DFT results

Task: estimate the HSE06 result for K5CuSe3 (space group P-62m) (+1.5% biaxial strain in the (0001) plane).
Answer: calculated smallest direct gap 1.623 eV

Task: estimate the PBE+U result for Sr11Gd3In3As12 (space group R3).
Answer: volume 28.9 Å³ per atom

Task: estimate the SevenNet-l3i5 (machine-learned potential) result for GeSnSi4N8 (space group P1) ([100] axis strained uniaxially by +1.2%).
Answer: energy relative to the unstrained cell 1.702 meV/atom and uniaxial stress, positive in tension 4.109 GPa

Task: estimate the r²SCAN result for Fe2Co6NiSi3 (space group I4/mmm) ([100] axis strained uniaxially by +2%).
Answer: density of states within about 0.4 eV of the Fermi level 0.428 states/eV per atom, spin polarisation near the Fermi level -24.24 % and largest spin moment on one atom 3.002 μB

Task: estimate the r²SCAN+D3(BJ) result for NbPtTe4 (space group P2/m).
Answer: volume 27.0 Å³ per atom

Task: estimate the HSE06@PBE result for a 2D sheet of indium monoselenide (InSe).
Answer: electron affinity 4.37 eV

Q: What does PET-OMat-S+D3(BJ) (machine-learned potential) give for Sc2YAlN4 (space group P4/mmm)?
A: The shear modulus (Hill average) is 143.0 GPa, the Young's modulus (Hill average) is 342.1 GPa, the elastic constant C11 is 377.2 GPa, the elastic constant C12 is 69.42 GPa, the elastic constant C13 is 100.7 GPa and the elastic constant C33 is 393.5 GPa.

Q: What does HSE06@PBE give for strontium zirconate (SrZrO3) (space group Imma)?
A: The calculated smallest direct gap is 5.572 eV.

Q: What does PBEsol give for FeCoNi2 (space group Pmm2)?
A: The calculated band gap is 0.00 eV.

Q: What does HSEsol give for LaYAl2O6 (space group P4/mmm)?
A: The calculated smallest direct gap is 4.636 eV.

Q: What does PBEsol give for MgMnSe2 (space group I41/amd) (remark: doubtful)?
A: The mean electron mass is 0.42 electron masses.

Task: estimate the PBE result for a 2D sheet of platinum disulfide (PtS2).
Answer: ionization potential 6.36 eV

Task: estimate the GFN1-xTB (tight binding) result for indium nitride (InN) (-1% equibiaxial strain in (11-20)).
Answer: lowest optical phonon at the zone centre (negative if imaginary) 66.80 cm⁻¹

Task: estimate the PBE result for KZn2Ga2 (space group P4/nmm).
Answer: density of states within about 0.2 eV of the Fermi level 0.457 states/eV per atom

Task: estimate the LDA result for ordered WSe0.75Te1.25 (space group Pm).
Answer: density of states within about 0.4 eV of the Fermi level 0.269 states/eV per atom

Q: What does PBE give for WMoO4 (space group P-421m) (on the lattice of WHfO4)?
A: The density of states within about 0.4 eV of the Fermi level is 0.398 states/eV per atom, the spin polarisation near the Fermi level is 1.15 % and the largest spin moment on one atom is 0.187 μB.

Q: What does WC give for a 2D sheet of Sn2CO2 (strained +1.5% along both in-plane axes)?
A: The electron affinity is 6.24 eV.

Task: estimate the PBEsol result for Cu12Sn3Sb (space group Pmm2).
Answer: volume 13.9 Å³ per atom

Q: What does PBEsol give for wurtzite MgO (space group P63mc) (+3% biaxial strain in the (11-20) plane)?
A: The strain normal to the (11-20) plane is -2.704 %.

Task: estimate the PBE+D3(BJ) result for WMoS2Se2 (space group Cm) (+1.5% equibiaxial strain in (100)) (remark: doubtful).
Answer: mean electron mass 0.75 electron masses

Q: What does PBE give for TiCoAl (space group P3m1)?
A: The volume is 14.4 Å³ per atom.

Q: What does LDA give for W4GaSe8 (space group F-43m) (remark: doubtful: the average over energy may be far from the value at the Fermi level itself, and can even change the other way)?
A: The density of states within about 0.4 eV of the Fermi level is 0.391 states/eV per atom.

Q: What does PET-MAD-S 1.6 (machine-learned potential) give for PbPdCo2O4 (space group P2/m)?
A: The volume is 11.4 Å³ per atom.

Task: estimate the PBE result for W4C3 (space group R-3m) (remark: doubtful: it includes the strain energy of another functional's geometry).
Answer: energy of formation 0.14 eV per atom

Task: estimate the SevenNet-0 (machine-learned potential) result for TiTaO4 (space group Cmc21).
Answer: energy of formation -2.75 eV per atom

Task: estimate the MACE-MPA-0 (machine-learned potential) result for Sc2Ti2O7 (space group C2/m).
Answer: volume 13.5 Å³ per atom

Q: What does PBE give for RuCo2Cu (space group Cm) (+3% (100) biaxial strain, out-of-plane dimension fixed)?
A: The density of states within about 0.2 eV of the Fermi level is 1.198 states/eV per atom, the mean Fermi velocity is 2.309 10⁵ m/s, the spin polarisation near the Fermi level is -38.76 %, the largest spin moment on one atom is 1.863 μB and the energy relative to the unstrained cell is 28.52 meV/atom.

Q: What does PBEsol give for beta-gallium nitride?
A: The volume is 11.4 Å³ per atom.
Experimentally, GaN (P63mc) has a volume of 11.52 Å³/atom (diffraction).

Task: estimate the PBE+D3(BJ) result for cubic cadmium sulfide (space group F-43m) (remark: without LO-TO splitting).
Answer: top optical phonon 233 cm⁻¹
In the lab, CdS (F-43m) shows a highest zone-centre phonon of 246 cm⁻¹ (film, 4.1 nm, 100 K, in situ resonant Raman).

Task: estimate the r²SCAN result for ordered Ga0.625Sc0.375N (space group P3m1).
Answer: mean electron mass 0.23 electron masses

Q: What does optB88-vdW give for beta-cobalt?
A: The net moment is 1.59 μB per atom.
When Co (Fm-3m) is measured, the saturation moment per atom is 1.753 μB (fcc, 0 K).

Task: estimate the PBEsol result for ZrGeSi2O8 (space group I-4) (+1.5% equibiaxial strain in (001)).
Answer: energy relative to the unstrained cell 5.582 meV/atom and mean in-plane stress, positive in tension 6.495 GPa